Calculated properties

Within HSE06@PBE, CdSSeZn (Pmm2) (3:3 superlattice) is found to have a calculated band gap of 1.79 eV. Experimentally, Cd0.5Zn0.5S0.5Se0.5 (wurtzite, P63mc) has a band gap of 2.43 eV (film, 300 K, optical transmission).

AuPt (P-6m2) was studied in AM05 (remark: doubtful: it includes the strain energy of another functional's geometry), where its formation energy equals 0.07 eV/atom.

Al6SnAu (P4/nmm) (2 + 2 superlattice) was studied in PET-OMat-S (machine-learned potential), where its formation energy equals 0.01 eV/atom.

CuNbO3 (R-3c) was studied in LDA (remark: doubtful), where its hole mass (harmonic mean over directions) equals 2.490 m_e.

An atomically thin sheet of BrClNi was studied in PBE+D3(BJ), where its magnetic moment equals 0.67 μB/atom.

Within rev-vdW-DF2, an atomically thin sheet of CrIP (bilayer, parallel stacking, P above a hollow site) is found to have a density of states within about 0.2 eV of the Fermi level of 0.612 states/eV per atom, a spin polarisation near the Fermi level of 98.91 %, a largest spin moment on one atom of 2.381 μB and a binding energy of the two layers of 0.448 J/m².

Within r2SCAN+D3(BJ), C2NbSb (P63mc) is found to have a calculated band gap of 0.00 eV.

NiAs-type MoN (P63/mmc) was studied in SCAN, where its calculated band gap equals 0.00 eV. When MoN (hexagonal, ordered, P63mc) is measured, the band gap is 0 eV (a metal, no gap).

Within r2SCAN, As2Mg3P2Sb2 (P-42m) (2:2 superlattice) is found to have a calculated band gap of 0.00 eV.

Al2LaO6Y (R32) (1:1 superlattice) was studied in BLYP, where its calculated band gap equals 4.47 eV.

MoS2Se2Ti2W (P3m1) (2:2 superlattice) was studied in PBEsol, where its formation energy equals -0.74 eV/atom.

Within PBEsol, ZrSnO4 (P21/c) is found to have a volume of 12.4 Å³/atom.